Formula, Symmetry, System, Theory, Volume per atom [Å³ per atom], observed
Mg2Pb, Fm-3m, -, DFT-LDA, 25.5, "volume = 26.38 Å³/atom (293 K, diffraction)"
KYS2, R-3m, external pressure of 4 GPa, revPBE, 24.9, "KYS2 (R-3m) at ambient pressure: volume = 25.54 Å³/atom (293 K, diffraction)"